We ran MACE-MPA-0 (machine-learned potential) on Ga₂SbB₂As₅ (No. 44) and found that its cell volume per atom is 20 Å3/atom.
When ZrTa₃Pt₂Ge₄ (No. 8) (+1% uniaxial strain along [001]) is calculated with vdW-DF2, the calculated energy gap is 0.0 eV.
We ran DFT-PBEsol on Al₄NP₂Sb (No. 46) and found that its DOS within ~0.4 eV of E_F is 0.254 states/eV per atom and its energy per atom referenced to the Pm-ordered phase with 46% unlike pairs is 13.25 meV atom⁻¹.
When Ga₂AlB₂N₅ (No. 160) (at 9 GPa) is calculated with DFT-PBEsol, the average electron effective mass is 0.42 m0.
When CuCrO₄ (copper(II) chromate) (No. 63) (+0.8% uniaxial strain along [100]) is calculated with DFT (r2SCAN) (remark: doubtful: this method may have relaxed the cell to another structure than the given one), the DOS within ~0.4 eV of E_F is 0.294 states/eV per atom.
We ran DFT-PBEsol on Hg₂Cu₂S₃Te (No. 8) and found that its power reflection coefficient at 589 nm is 15.69 %, its optical constant n at 589 nm is 2.113, its 589 nm extinction coefficient is 0.579, its optical constant n at 193 nm is 1.963 and its 193 nm extinction coefficient is 1.658.
We ran DFT (r2SCAN) on Sn5Ge3O8 (I4mm) and found that its E_f is -1.3 eV atom⁻¹.
We ran TASK on BaAg₂SiTe₃Se (No. 35) and found that its hole eff. mass (directional harmonic avg.) is 0.433 m0.
When Ge₃SeTe₂ (No. 59) is calculated with DFT-PBEsol, the E_f is -0.1 eV atom⁻¹.
When L10 VRh (+1.12% shear strain between [110] and [001]) is calculated with HISS, the calculated energy gap is 0.0 eV.
When TiTa4Co5 (P4/mmm) is calculated with PET-OMat-S (machine-learned potential), the cell volume per atom is 14 Å3/atom.
When R-Nb2O5 (C2/m) (+1% biaxial strain in the (010) plane) is calculated with DFT-PBEsol, the cell volume per atom is 14 Å3/atom. Experiment gives unstrained Nb2O5 (C2/m) a volume of 14.64 Å³/atom (diffraction).
We ran DFT (LDA) on Tl₂O (thallium(I) oxide) (No. 166) (remark: doubtful: the gap is so narrow that the bands may be inverted) and found that its hole eff. mass (directional harmonic avg.) is 0.094 m0.
We ran hybrid DFT (HSE06) on CaMg₃La₂Pt₄ (No. 21) (remark: doubtful: it includes the strain energy of another functional's geometry) and found that its E_f is -0.9 eV atom⁻¹.
We ran hybrid DFT (HSE06) on SrPb5Te6 (C2/m) (+3% biaxial strain in the (001) plane) and found that its calculated energy gap is 1.3 eV.
When P₃Cl₁₄Br (No. 87) (-3% uniaxial strain along [110]) is calculated with SCAN+rVV10, the calculated energy gap is 2.1 eV.